Computed values

crystal; space group; functional; remark; result; expt.
GeO2Zn; P4mm, tetragonal; DFT (LDA); doubtful: it includes the strain energy of another functional's geometry; formation energy -1.2 eV per atom; -
tetragonal PbTiO3; P4mm; DFT (PBE); without LO-TO splitting; highest zone-center phonon frequency 749 cm⁻¹; highest zone-centre phonon 626.8 cm⁻¹ (tetragonal perovskite, ceramic, 300 K, unpolarised Raman)
C6NbSi5; P3m1, trigonal; DFT (PBEsol); -; density of states within about 0.4 eV of the Fermi level 0.172 states/eV per atom; -
HfSiO4; P-6m2; DFT (PBEsol); -; mean electron effective mass 0.65 electron masses; -